Compound; Space group; System; Functional; Remark; Result; measured
Ti3SrBa2O9; P4mm; -2.4% biaxial strain in the (001) plane; PBEsol; -; "a-axis length 3.850 Å; lattice parameter c 12.51 Å; ρ 5.821 g/cm^3; mean NN distance 2.044 Å; shortest Ti–neighbor distance in the first coordination shell 1.803 Å; maximum distance from Ti to its first-shell neighbors 2.428 Å"; -
L10 PtCo; P4/mmm; -; PBE; -; "a-axis length 2.690 Å; lattice parameter c 3.727 Å; ρ 15.64 g/cm^3; mean NN distance 2.663 Å"; "a = 2.691, c = 3.684 Å (diffraction); PtCo (phase not stated): density 15.74 g/cm³ (annealed, partially ordered)"
Sn2Au2CuAg; Cmcm; -; PBE; -; "a-axis length 13.54 Å; length of lattice vector b 5.936 Å; lattice parameter c 5.946 Å; ρ 11.15 g/cm^3; mean NN distance 2.758 Å; shortest Sn–neighbor distance in the first coordination shell 2.774 Å"; -
Ge4Si; Imma; -1.5% biaxial strain in the (010) plane; PBEsol; -; "a-axis length 3.923 Å; length of lattice vector b 4.018 Å; lattice parameter c 27.72 Å; ρ 4.843 g/cm^3; mean NN distance 2.410 Å; shortest Ge–neighbor distance in the first coordination shell 2.412 Å"; -
Sn2Ni2CuAg3; P-4m2; -1.6% biaxial strain in the (001) plane; PBEsol; -; "a-axis length 4.110 Å; lattice parameter c 7.241 Å; ρ 10.07 g/cm^3; mean NN distance 2.710 Å; shortest Sn–neighbor distance in the first coordination shell 2.680 Å; maximum distance from Sn to its first-shell neighbors 3.453 Å"; -
ScIn4GaN6; P3m1; +1.5% biaxial strain in the (0001) plane; LDA; -; "a-axis length 3.505 Å; lattice parameter c 16.29 Å; ρ 6.305 g/cm^3; mean NN distance 2.080 Å; shortest In–neighbor distance in the first coordination shell 2.132 Å; maximum distance from In to its first-shell neighbors 2.177 Å"; -
MnP-type nickel germanide; -; +1% uniaxial strain along [010]; PBE; -; "a-axis length 5.379 Å; length of lattice vector b 3.516 Å; lattice parameter c 5.826 Å; ρ 7.918 g/cm^3; mean NN distance 2.355 Å; shortest Ni–neighbor distance in the first coordination shell 2.355 Å"; NiGe (Pnma): a = 5.381, b = 3.428, c = 5.811 Å (diffraction, on the paper's own axes)
BiSbS3; C2; +3% biaxial strain in the (001) plane; PBEsol; -; "a-axis length 10.20 Å; length of lattice vector b 7.668 Å; lattice parameter c 6.853 Å; ρ 5.524 g/cm^3; mean NN distance 2.554 Å; shortest Bi–neighbor distance in the first coordination shell 2.625 Å"; -
Rb2HI; P4/mmm; at 1 GPa; PBEsol; -; "a-axis length 3.954 Å; lattice parameter c 7.957 Å; ρ 3.989 g/cm^3; mean NN distance 3.362 Å; ⟨d⟩ from the Rb site to its 9 NNs 3.439 Å"; -
VMoS2Se2; P3m1; -1.5% biaxial strain in the (0001) plane; PBE+D3(BJ); -; "a-axis length 3.166 Å; lattice parameter c 12.21 Å; ρ 5.779 g/cm^3; mean NN distance 2.405 Å; shortest S–neighbor distance in the first coordination shell 2.326 Å; maximum distance from S to its first-shell neighbors 2.392 Å"; -
Cd4S2SeTe; Pmm2; at 3 GPa; rev-vdW-DF2; -; "a-axis length 3.806 Å; length of lattice vector b 3.925 Å; lattice parameter c 12.27 Å; ρ 6.528 g/cm^3; mean NN distance 2.683 Å; shortest Se–neighbor distance in the first coordination shell 2.758 Å"; -
CrCuSr4O6; Cmcm; -; PBE+U; -; "a-axis length 12.77 Å; length of lattice vector b 5.371 Å; lattice parameter c 10.88 Å"; -
W2Mo2SeTe7; Pm; -2% biaxial strain in the (001) plane; PBE+D3(BJ); -; "a-axis length 6.157 Å; length of lattice vector b 3.383 Å; lattice parameter c 13.79 Å; ρ 8.887 g/cm^3; mean NN distance 2.685 Å; shortest W–neighbor distance in the first coordination shell 2.535 Å"; -
germanium monosulfide (GeS); -; sheet; r²SCAN; -; "a-axis length 3.533 Å; length of lattice vector b 4.680 Å; mean NN distance 2.407 Å; distance between the outermost atomic planes 2.606 Å; shortest S–neighbor distance in the first coordination shell 2.407 Å; maximum distance from S to its first-shell neighbors 2.411 Å"; -
TaGaBa4O8; C2/m; +3.6% uniaxial strain along [100]; PBE; -; "a-axis length 14.56 Å; length of lattice vector b 4.062 Å; lattice parameter c 8.234 Å; ρ 6.642 g/cm^3; mean NN distance 2.245 Å; shortest Ba–neighbor distance in the first coordination shell 2.763 Å"; -
Al2BN3; -; sheet; PBEsol; -; "a-axis length 5.046 Å; mean NN distance 1.578 Å; distance between the outermost atomic planes 0.000 Å; shortest B–neighbor distance in the first coordination shell 1.467 Å; maximum distance from B to its first-shell neighbors 1.467 Å"; -
Li2Sn2C3; R3m; -; PBEsol; -; "a-axis length 3.493 Å; lattice parameter c 27.56 Å; ρ 4.915 g/cm^3; mean NN distance 2.160 Å; shortest Li–neighbor distance in the first coordination shell 2.162 Å; maximum distance from Li to its first-shell neighbors 2.440 Å"; -
Ti3Zr2N5; R-3m; +2% uniaxial strain along [1-100]; PBE; -; "a-axis length 3.158 Å; lattice parameter c 37.73 Å; ρ 6.129 g/cm^3; mean NN distance 2.179 Å; shortest Zr–neighbor distance in the first coordination shell 2.257 Å; maximum distance from Zr to its first-shell neighbors 2.275 Å"; -
CrFeAg2F7; Imma; -; PBE+U; -; "a-axis length 7.467 Å; length of lattice vector b 10.71 Å; lattice parameter c 7.846 Å"; -
manganese telluride (MnTe); P63/mmc; -1.5% biaxial strain in the (0001) plane; PBEsol; -; "a-axis length 3.913 Å; ρ 7.306 g/cm^3; mean NN distance 2.748 Å; shortest Te–neighbor distance in the first coordination shell 2.748 Å; maximum distance from Te to its first-shell neighbors 2.748 Å; εzz (z normal to the (0001) plane) 1.118 %"; "unstrained MnTe (hexagonal, P63/mmc): density 6.2 g/cm³; unstrained MnTe (α, NiAs type, P63/mmc): a = 4.13, c = 6.672 Å (175 K)"
FeNiLuO4; R3m; -3% biaxial strain in the (0001) plane; PBE; -; "a-axis length 3.316 Å; lattice parameter c 25.22 Å; ρ 7.332 g/cm^3; mean NN distance 1.963 Å; shortest Fe–neighbor distance in the first coordination shell 1.894 Å; maximum distance from Fe to its first-shell neighbors 1.921 Å"; -
SnGe3O8; Immm; -1.2% uniaxial strain along [010]; PBEsol; -; "a-axis length 5.978 Å; length of lattice vector b 6.268 Å; lattice parameter c 6.433 Å; ρ 6.401 g/cm^3; mean NN distance 1.904 Å; shortest O–neighbor distance in the first coordination shell 1.874 Å"; -
NbTaLi2O6; R-3; -3% biaxial strain in the (0001) plane; PBEsol; -; "a-axis length 5.011 Å; lattice parameter c 14.03 Å; ρ 6.264 g/cm^3; mean NN distance 1.934 Å; shortest Li–neighbor distance in the first coordination shell 1.924 Å; maximum distance from Li to its first-shell neighbors 1.924 Å"; -
SnTiPb2O6; P4/mmm; -; r²SCAN; -; "a-axis length 4.021 Å; lattice parameter c 7.995 Å; ρ 8.696 g/cm^3; mean NN distance 2.140 Å"; -
PbCaF4; R-3m; +1% biaxial strain in the (0001) plane; PBEsol; -; "a-axis length 4.051 Å; lattice parameter c 19.43 Å; ρ 5.832 g/cm^3; mean NN distance 2.389 Å; shortest Ca–neighbor distance in the first coordination shell 2.314 Å; maximum distance from Ca to its first-shell neighbors 2.440 Å"; -
Cd3SSeTe; P3m1; +3% biaxial strain in the (0001) plane; r²SCAN; -; "a-axis length 4.507 Å; lattice parameter c 10.48 Å; ρ 5.189 g/cm^3; mean NN distance 2.657 Å; shortest Se–neighbor distance in the first coordination shell 2.665 Å; maximum distance from Se to its first-shell neighbors 2.712 Å"; -
MoW3S8; P-6m2; -; PBE+D3(BJ); -; "a-axis length 3.152 Å; lattice parameter c 24.23 Å; ρ 7.199 g/cm^3; mean NN distance 2.405 Å; shortest W–neighbor distance in the first coordination shell 2.407 Å; maximum distance from W to its first-shell neighbors 2.407 Å"; -
Sc4YN5; Immm; -3% biaxial strain in the (001) plane; PBE; -; "a-axis length 3.146 Å; length of lattice vector b 4.473 Å; lattice parameter c 16.51 Å; ρ 4.845 g/cm^3; mean NN distance 2.225 Å; shortest N–neighbor distance in the first coordination shell 2.216 Å"; -
Co4EuKP4; Cmmm; -; PBE+U; -; "a-axis length 5.252 Å; length of lattice vector b 12.18 Å; lattice parameter c 5.269 Å"; -
zinc-blende InP; F-43m; -; PBE; -; "a-axis length 5.956 Å; ρ 4.584 g/cm^3; mean NN distance 2.579 Å; shortest In–X distance (X any atom) 2.579 Å"; a = 5.87 Å (cubic, single crystal), density 4.787 g/cm³ (300 K)
iron(II) sulfide (FeS); P4/nmm; -; PBE+D3(BJ); -; "a-axis length 3.578 Å; lattice parameter c 4.866 Å; ρ 4.686 g/cm^3; mean NN distance 2.168 Å; shortest S–neighbor distance in the first coordination shell 2.168 Å; maximum distance from S to its first-shell neighbors 2.168 Å"; a = 3.675, c = 5.03 Å (mackinawite, sulfur-deficient FeS1-x, x 0.04-0.07), density 4.3 g/cm³ (mackinawite, natural mineral, minor Ni, calculated from X-ray cell)
CoIr; R-3m; -1.5% biaxial strain in the (0001) plane; PBE; not the ground state; "a-axis length 2.624 Å; lattice parameter c 12.71 Å; ρ 16.51 g/cm^3; mean NN distance 2.604 Å; shortest Co–neighbor distance in the first coordination shell 2.604 Å; maximum distance from Co to its first-shell neighbors 2.624 Å"; -